Simulation summary

Compound & Symmetry & System & observed & Theory & Remark & Result \\
\hline
orthorhombic Ti5Te & Cmmm & under 4 GPa & - & PBEsol & - & average DOS within approximately ±0.2 eV of the Fermi level 1.292 states/eV per atom \\
hexagonal ScZrZn4Ga2 & P-6m2 & - & - & r2SCAN+SOC & - & calculated band gap 0.00 eV \\
rhombohedral CdZnSeTe & R3m & - & - & r2SCAN & - & calculated band gap 1.25 eV \\
orthorhombic InAl2P2Sb & Imm2 & - & - & PET-OMat-S+D3(BJ) (machine-learned potential) & - & volume per atom 24.3 Å3/atom \\
orthorhombic YAgSSe & Cmm2 & - & - & DD-r2SCANH & - & calculated band gap 2.12 eV \\
rhombohedral Ga5N3P2 & R3m & - & - & r2SCAN & without LO-TO splitting & maximum zone-center phonon frequency (no LO-TO splitting) 655 cm-1 \\
rhombohedral In4BAs4Sb & R3m & under 3 GPa & - & r2SCAN+SOC & - & volume per atom 25.7 Å3/atom \\
zircon-type yttrium orthovanadate & - & ε_biax = -4.5% in the (001) plane, all other strains zero & unstrained YVO4 (I41/amd): static permittivity 9.9 (polycrystal, microwave dielectric measurement) & PBEsol & - & ε(0) 10.6 \\